{"compound": "Ba2CoO3", "space_group": "C2/m", "method": "r²SCAN+U", "cell volume per atom [Å³/atom]": 17.6}
{"compound": "PbNiPdF6", "space_group": "P21", "method": "r²SCAN+U", "cell volume per atom [Å³/atom]": 14.9}
{"compound": "RbFeF4", "space_group": "Pbcm", "method": "r²SCAN+rVV10", "cell volume per atom [Å³/atom]": 14.9, "lab value": "volume 15.10 Å³/atom (diffraction)"}
{"compound": "LaRhAs", "space_group": "I41md", "method": "r²SCAN", "cell volume per atom [Å³/atom]": 22.0, "lab value": "volume 21.84 Å³/atom (diffraction)"}
{"compound": "ZrTaN3", "space_group": "Pnma", "method": "r²SCAN", "cell volume per atom [Å³/atom]": 11.5}
{"compound": "BiFe2GdO6", "space_group": "Pmc21", "method": "r²SCAN+U", "cell volume per atom [Å³/atom]": 11.8}
{"compound": "B4Cr4SiZn", "space_group": "Cmmm", "method": "r²SCAN", "cell volume per atom [Å³/atom]": 9.1}
{"compound": "AsIrSc", "space_group": "Pnma", "method": "r²SCAN", "cell volume per atom [Å³/atom]": 16.4}
{"compound": "Mn3Cr2S8", "space_group": "Imm2", "method": "r²SCAN", "cell volume per atom [Å³/atom]": 18.9}
{"compound": "NaBiF6", "space_group": "R-3", "method": "r²SCAN+rVV10", "cell volume per atom [Å³/atom]": 14.7, "lab value": "volume 16.36 Å³/atom (diffraction)"}
{"compound": "PtSbSe", "space_group": "P213", "method": "GGA-PBE", "cell volume per atom [Å³/atom]": 22.1}
{"compound": "Ba2LaNbO6", "space_group": "C2/m", "method": "GGA-PBEsol", "cell volume per atom [Å³/atom]": 15.8, "lab value": "volume 16.10 Å³/atom (diffraction)"}
{"compound": "HgTe", "space_group": "I41/amd", "method": "r²SCAN+D4", "cell volume per atom [Å³/atom]": 29.6, "lab value": "HgTe (F-43m): volume 34.01 Å³/atom (diffraction)"}
{"compound": "Cl3HgTl", "space_group": "Pnma", "method": "r²SCANh", "cell volume per atom [Å³/atom]": 28.6}
{"compound": "BeIr2SiU", "space_group": "P4/nmm", "method": "r²SCAN", "cell volume per atom [Å³/atom]": 15.8}
{"compound": "GdLiSrTe3", "space_group": "Cmcm", "method": "GGA-PBE", "cell volume per atom [Å³/atom]": 31.6}
{"compound": "LiLuMo2O8", "space_group": "C2/m", "method": "r²SCANh", "cell volume per atom [Å³/atom]": 14.4}
{"compound": "B2C2Mo3Ta", "space_group": "Amm2", "method": "r²SCAN", "cell volume per atom [Å³/atom]": 10.5}
{"compound": "LaSbTe", "space_group": "P4/nmm", "method": "r²SCAN+rVV10", "cell volume per atom [Å³/atom]": 31.1}
{"compound": "CoCr2MnP2", "space_group": "P21/m", "method": "r²SCAN", "cell volume per atom [Å³/atom]": 11.7}
{"compound": "O4VZn2", "space_group": "Imma", "method": "r²SCAN+U", "cell volume per atom [Å³/atom]": 10.6}
{"compound": "Cd2FeLiTe4", "space_group": "Pm", "method": "r²SCAN+rVV10", "cell volume per atom [Å³/atom]": 31.5}
{"compound": "Co2U", "space_group": "Fd-3m", "method": "r²SCAN", "cell volume per atom [Å³/atom]": 13.6, "lab value": "volume 14.16 Å³/atom (diffraction)"}
{"compound": "O6Os2Sr", "space_group": "C2/m", "method": "r²SCAN", "cell volume per atom [Å³/atom]": 12.9}
{"compound": "Hg2PtSe2", "space_group": "Pbam", "method": "r²SCAN+rVV10", "cell volume per atom [Å³/atom]": 22.5}
{"compound": "PaRb2Se6Ta", "space_group": "R3m", "system": "non-spin-polarized", "method": "r²SCAN+rVV10", "cell volume per atom [Å³/atom]": 29.5}
{"compound": "La13Rh4Sb9Te4", "space_group": "R3", "method": "GGA-PBEsol", "cell volume per atom [Å³/atom]": 30.4}
{"compound": "LiMn2O4", "space_group": "R3m", "method": "GGA-PBE", "cell volume per atom [Å³/atom]": 10.0, "lab value": "LiMn2O4 (Fd-3m): volume 10.01 Å³/atom (diffraction)"}
{"compound": "LaPS3Th", "space_group": "P21/m", "method": "r²SCAN", "cell volume per atom [Å³/atom]": 22.6}
{"compound": "Cl2Pd", "space_group": "P42/nmc", "method": "r²SCAN+rVV10", "cell volume per atom [Å³/atom]": 22.9, "lab value": "Cl2Pd (Pnnm): volume 23.33 Å³/atom (diffraction)"}
{"compound": "EuGePd", "space_group": "Pnma", "method": "r²SCAN", "cell volume per atom [Å³/atom]": 20.8, "lab value": "EuGePd (P21/c): volume 22.18 Å³/atom (diffraction)"}
{"compound": "H2NiO2Sr2", "space_group": "I4/mmm", "method": "r²SCAN", "cell volume per atom [Å³/atom]": 12.0}